DFT results

compound & symmetry & system & theory & remark & calculated Eg^opt [eV] & experiment \\
\hline
Tl4CdI6 & P4/mnc, No. 128 & using the r2SCAN-rVV10 relaxed structure & r²SCAN+rVV10 with independent particles and HSE06's gap, where absorption reaches 1 per μm & - & 3.15 & band gap 2.8 eV (direct) \\
cubic scandium oxide & Ia-3, No. 206 & using the r²SCAN-relaxed structure & G0W0 and the Bethe-Salpeter equation, for the lowest exciton, which may be dark or indirect & - & 5.97 & band gap 6.3 eV (bixbyite) \\
Tl4Ta2S11 & P-1, No. 2 & using the r2SCAN-rVV10 relaxed structure & G0W0 and the Bethe-Salpeter equation, for the lowest exciton, which may be dark or indirect & - & 2.13 & - \\
Zn2In2S5 & R3m, No. 160 & using the r2SCAN-rVV10 relaxed structure & r²SCAN+rVV10 with independent particles and HSE06's gap, where absorption reaches 1 per μm & - & 0.94 & band gap 2.62 eV (IIIa, 300 K, direct, E perpendicular to c, reflection) \\
GaMo4S8 & F-43m & on the r2SCAN structure & r²SCAN with independent particles and HSE06's gap, where absorption reaches 1 per μm & - & 0.87 & - \\
Pb3O4 (red lead) & P42/mbc, No. 135 & using the r²SCAN-relaxed structure & r²SCAN with independent particles and HSE06's gap, where absorption reaches 1 per μm & by direct transitions alone, 0.09 eV above the indirect gap & 2.18 & band gap 2.1 eV (powder, optical) \\
bixbyite dysprosium oxide & - & using the r²SCAN-relaxed structure & r²SCAN with independent particles and HSE06's gap, where absorption reaches 1 per μm & 4f levels left out & 5.53 & band gap 4.9 eV (optical edge) \\
UO2 (uranium dioxide) & Fm-3m, No. 225 & lattice parameters and atomic positions from r2SCAN+U & r²SCAN+U with independent particles and HSE06's gap, where absorption reaches 1 per μm & - & 2.47 & band gap 2.1 eV (fluorite (cubic), single crystal, spectroscopic ellipsometry) \\